DFT results

When tetragonal Al2Gd3 (P4_2/mnm) is calculated with r²SCAN, the average volume per atom is 26.5 Å3/atom.

When orthorhombic Ta11W (Cmmm) is calculated with r²SCAN, the average volume per atom is 17.8 Å3/atom.

When Na3TbEr2O6 (C2/m) is calculated with r²SCAN, the average volume per atom is 13.6 Å3/atom.

When tetragonal C6H8FNO2 (P4_1) is calculated with r²SCAN+rVV10, the average volume per atom is 8.0 Å3/atom. When C6H8FNO2 (P41) is measured, the volume is 8.45 Å³/atom (150 K, diffraction).

We ran r²SCAN on tetragonal ordered TiTa0.5Nb0.5 (P4/mmm) and found that its average volume per atom is 17.7 Å3/atom.

We ran r²SCAN on monoclinic Ca3Cl2O6Se2 (C2) and found that its average volume per atom is 16.8 Å3/atom.

When NiCu6 (R-3m) is calculated with r²SCAN, the average volume per atom is 11.3 Å3/atom.

We ran r²SCAN on triclinic As4RhSi4 (P1) and found that its average volume per atom is 19.2 Å3/atom.

We ran r²SCAN on tetragonal FeMoTa (P4/nmm) and found that its average volume per atom is 15.0 Å3/atom.

We ran r²SCAN+rVV10 on monoclinic BrF2HgTl (P2_1/m) and found that its average volume per atom is 21.6 Å3/atom.

When orthorhombic Mo3Nb4V (Pmmm) is calculated with r²SCAN, the average volume per atom is 16.6 Å3/atom.

When LiCe2PuS5 (Cmc21) is calculated with r²SCAN, the average volume per atom is 22.5 Å3/atom.

We ran r²SCAN+rVV10 on triclinic C15H10BrFO3S (P-1) and found that its average volume per atom is 10.5 Å3/atom.

When ZrGeAs (P4/nmm) is calculated with r²SCAN, the average volume per atom is 18.9 Å3/atom.

We ran r²SCAN on AuAs2 (Pa-3) and found that its average volume per atom is 20.4 Å3/atom.

We ran r²SCAN+rVV10 on monoclinic Cs3Pm2S6Y (C2/m) and found that its average volume per atom is 29.8 Å3/atom.

When trigonal GaMo2O8Rb (P-3m1) is calculated with r²SCAN, the average volume per atom is 17.2 Å3/atom.

We ran r²SCAN on tetragonal La2Pd4Sb3Zn (P-4m2) and found that its average volume per atom is 21.9 Å3/atom.

When tetragonal AgFr5O2Se (P4/mmm) is calculated with r²SCAN+rVV10, the average volume per atom is 38.9 Å3/atom.

We ran r²SCAN on orthorhombic B3Ba5ClO9 (C222_1) and found that its average volume per atom is 17.2 Å3/atom.

We ran r²SCAN on tetragonal CoHf2Mn (P4/mmm) and found that its average volume per atom is 15.6 Å3/atom.

When triclinic O13V7 (P1) is calculated with r²SCAN+U, the average volume per atom is 10.1 Å3/atom. Measurements on O13V7 (P-1) find a volume of 9.93 Å³/atom (diffraction).

We ran r²SCAN on rhombohedral BCa2Pt6Sn (R-3m) and found that its average volume per atom is 18.6 Å3/atom.

When trigonal As2O8Rb2Zr (P-3) is calculated with r²SCAN, the average volume per atom is 18.4 Å3/atom.

We ran r²SCAN on orthorhombic LaSc3 (Imm2) and found that its average volume per atom is 27.7 Å3/atom.

We ran r²SCAN+rVV10 on TlCl (Pm-3m) and found that its average volume per atom is 27.3 Å3/atom. Experiment gives it a volume of 29.68 Å³/atom (diffraction).

When Sc3NiPt2 (P4/mmm) is calculated with r²SCAN, the average volume per atom is 17.0 Å3/atom.

We ran r²SCAN on monoclinic Na3S6TmY2 (C2/m) and found that its average volume per atom is 22.4 Å3/atom.

We ran r²SCAN on monoclinic BHO3Yb (P2_1/c) and found that its average volume per atom is 10.7 Å3/atom.

When orthorhombic C2NiTb (Amm2) is calculated with r²SCAN, the average volume per atom is 12.2 Å3/atom.

We ran r²SCAN on hexagonal C2SSnY4 (P-6m2) and found that its average volume per atom is 20.9 Å3/atom.

We ran r²SCAN+rVV10 on orthorhombic AuBaCaTe3 (Cmcm) and found that its average volume per atom is 32.1 Å3/atom.